PET-OMAD-S (machine-learned potential) run on ordered Mg0.375Cd0.125Zn0.5S (space group P3m1) finished: bulk modulus = 65 GPa
HSE06 run on Li2InAlSeS3 (space group P1), -0.8% biaxial strain in the (001) plane finished: volume = 22 Å³ per atom
PBEsol+D3 run on KRbNaInF6 (space group F-43m) finished: calculated band gap = 5.3 eV
LDA run on NaIrSe2 (space group P-3m1) finished: mean electron mass = 0.27 electron masses
LDA run on TaTe4 (space group P4/mcc), +1.6% uniaxial strain along [001] finished: energy relative to the unstrained cell = 1.876 meV/atom, uniaxial stress, positive in tension = 1.552 GPa
PET-OMAD-S (machine-learned potential) run on ordered Hf0.5Ti0.5C (space group P4/mmm) finished: shear modulus (Hill average) = 159.7 GPa, Young's modulus (Hill average) = 394.5 GPa, elastic constant C11 = 456.1 GPa, elastic constant C12 = 183.9 GPa, elastic constant C13 = 105.0 GPa, elastic constant C33 = 532.5 GPa
HSE06 run on Mo4S3SeTe4 (space group P3m1), -1.6% biaxial strain in the (0001) plane finished: calculated band gap = 0.0 eV
r2SCAN run on Ca2LiO2Br (space group R-3m) (remark: without LO-TO splitting) finished: top optical phonon = 808 cm⁻¹
PBEsol run on V3Mo (space group Cmcm) finished: lowest optical phonon at the zone centre (negative if imaginary) = 181.7 cm⁻¹, electron-phonon coupling constant λ = 0.766, electrons' mean free path at 300 K = 3.138 nm
MACE-MPA-0 (machine-learned potential) run on Sn4SiGe5 (space group Imm2), -2% biaxial strain in the (010) plane finished: lowest optical phonon at the zone centre (negative if imaginary) = 33.93 cm⁻¹
N12 run on Au2Al (space group P21/m) finished: density of states within about 0.2 eV of the Fermi level = 0.217 states/eV per atom
HISS run on CuVO3 (space group Cmcm) finished: volume = 14 Å³ per atom
DD-r2SCANH run on ordered AlP0.5As0.5 (space group P3m1), uniaxial [0001] strain of +1.5% finished: calculated smallest direct gap = 3.109 eV
r2SCAN run on Hf2ZrCN2 (space group Fmmm) finished: lattice constant a = 4.581 Å, lattice constant b = 4.583 Å, lattice constant c = 13.80 Å, density = 11.19 g/cm³, mean distance to the nearest neighbour = 2.273 Å, mean distance from Hf to its 6 nearest neighbours = 2.286 Å
r2SCAN+SOC run on C15 NbCo2 (space group Fd-3m) finished: volume = 12 Å³ per atom [experiment: volume = 12.95 Å³/atom (diffraction)]
LAK run on W2N (space group Pmmn) (remark: doubtful: it includes the strain energy of another functional's geometry) finished: energy of formation = -0.1 eV per atom [experiment: W2N (Fm-3m): formation enthalpy = -17 kcal/mol (298 K)]
rVV10 run on TaBS (space group R-3m), cell parameters taken from TaBSe finished: density of states within about 0.2 eV of the Fermi level = 0.164 states/eV per atom
HSE06+D3(BJ) run on Mo3S3Se2Te (space group Cm) finished: lowest optical phonon at the zone centre (negative if imaginary) = 104.5 cm⁻¹
PET-MAD-S 1.6 (machine-learned potential) run on In5Ga2P3Bi4 (space group R3m) finished: shear modulus (Hill average) = 18.70 GPa, Young's modulus (Hill average) = 49.21 GPa, elastic constant C11 = 65.59 GPa, elastic constant C12 = 30.81 GPa, elastic constant C13 = 31.21 GPa, elastic constant C33 = 85.29 GPa
SevenNet-l3i5 (machine-learned potential) run on Lu2ScS4 (space group Cm) finished: volume = 22 Å³ per atom
PBEsol run on In4Au4BiSb3 (space group P-43m) (remark: doubtful) finished: density of states within about 0.4 eV of the Fermi level = 0.536 states/eV per atom
r2SCAN+D4 run on KAgO2 (space group Cmcm) finished: energy of formation = -0.8 eV per atom
r2SCAN run on Rb2SeI4 (space group I4/mmm) finished: density = 3.792 g/cm³, mean distance to the nearest neighbour = 3.106 Å, lattice constant a = 8.292 Å, lattice constant c = 9.651 Å, mean distance from the Rb site to its 8 nearest neighbours = 3.798 Å
PET-OMat-S (machine-learned potential) run on Ca3VO4 (space group P2/c) finished: volume = 13 Å³ per atom
r2SCAN+D3(BJ) run on Ac2SeSBr2 (space group P-4m2) (remark: without LO-TO splitting) finished: top optical phonon = 218 cm⁻¹
WC run on Sr2Cu (space group Pnnm), cell parameters taken from Sr2Au finished: density of states within about 0.2 eV of the Fermi level = 0.658 states/eV per atom
PET-OMat-S (machine-learned potential) run on BaSrGe (space group F-43m) (remark: without LO-TO splitting) finished: top optical phonon = 106 cm⁻¹
r2SCAN run on orthorhombic NiGe, uniaxial [001] strain of +1% finished: density of states within about 0.2 eV of the Fermi level = 0.314 states/eV per atom, energy relative to the unstrained cell = 0.513 meV/atom, uniaxial stress, positive in tension = 1.101 GPa
HSE06 run on Ge5C3 (space group I-42m) finished: calculated band gap = 1.0 eV
vdW-DF-cx run on MoCu4Al3 (space group P4/mmm) finished: density of states within about 0.2 eV of the Fermi level = 0.550 states/eV per atom
PET-OMat-S (machine-learned potential) run on Sc4PtIr3 (space group I4/mmm) finished: bulk modulus = 153 GPa
SCAN run on NaLi2Bi (space group Immm) finished: volume = 21 Å³ per atom